Simulation summary

Calculations on MgCd4S3Te2 (I-4m2) with DFT (PBEsol) yield a bulk modulus of 51 GPa.
Calculations on AlZn3 (R-3m) (+3% biaxial strain in the (0001) plane) with r2SCAN-L yield a density of states within about 0.2 eV of the Fermi level of 0.282 states/eV per atom.
Calculations on AuNiS2 (No. 166) with LDA+SOC yield a calculated band gap of 0.00 eV.
With MACE-MPA-0 (machine-learned potential), we obtain for NaBaSrO6I (F-43m) an elastic Debye temperature of 392.5 K.
With PET-OMat-S (machine-learned potential), we obtain for MgCd2HgS4 (No. 121) a shear modulus (Hill average) of 17.76 GPa, a Young's modulus (Hill average) of 47.89 GPa, an elastic constant C11 of 65.91 GPa, an elastic constant C12 of 46.01 GPa, an elastic constant C13 of 45.98 GPa and an elastic constant C33 of 66.80 GPa.
With HSE06 hybrid DFT, we obtain for LaIn2BiS4 (No. 10) a calculated band gap of 0.76 eV.
Calculations on GaAl2PSb2 (No. 156) with PET-OMAD-S (machine-learned potential) yield an elastic constant C44 of 25.91 GPa, a Poisson's ratio (Hill average) of 0.281, a Vickers hardness (empirical estimate) of 4.324 GPa, a longitudinal speed of sound in a polycrystal of 4.713 km/s, a transverse speed of sound in a polycrystal of 2.599 km/s and an elastic Debye temperature of 291.1 K.
Calculations on Na2MgZnSTe2 (Cm) with DFT (PBEsol) yield a static dielectric constant of 14.0.
Calculations on LaYBi2 (No. 166) ((10-10)-plane biaxial strain: +0.5%) with DFT (PBEsol) (remark: without LO-TO splitting) yield a highest zone-center phonon frequency of 156 cm⁻¹.
With DFT (PBEsol), we obtain for Mg3Cu3S4Te2 (No. 156) (at p = 4 GPa) a lowest optical phonon at the zone centre (negative if imaginary) of -25.76 cm⁻¹.
With r2SCAN meta-GGA, we obtain for Cu3PO4 (P-43m) a calculated band gap of 0.00 eV.
With DFT (PBEsol), we obtain for Mg2ZnCdS4 (No. 82) (remark: without LO-TO splitting) a highest zone-center phonon frequency of 357 cm⁻¹.
With r2SCAN meta-GGA, we obtain for CsNa2ScCl6 (No. 146) a lowest optical phonon at the zone centre (negative if imaginary) of 30.65 cm⁻¹, a mean electronic relative permittivity of 2.646, a long-wavelength refractive index (mean over directions) of 1.627 and a birefringence (extraordinary less ordinary index) of -0.007.
With evGW@r2SCAN, we obtain for In2AlGaSe4 (No. 1) a calculated band gap of 2.03 eV.
With PET-MAD-S 1.6 (machine-learned potential), we obtain for K2HfH6 (No. 189) a formation energy of -0.39 eV per atom.
With DFT (PBEsol), we obtain for hexagonal lithium peroxide ((10-10)-plane biaxial strain: -0.8%) a calculated band gap of 2.17 eV. Experiment gives unstrained LiO (P63/mmc) an optical gap of 3.0 eV (powder, 295 K, UV/Vis diffuse reflectance).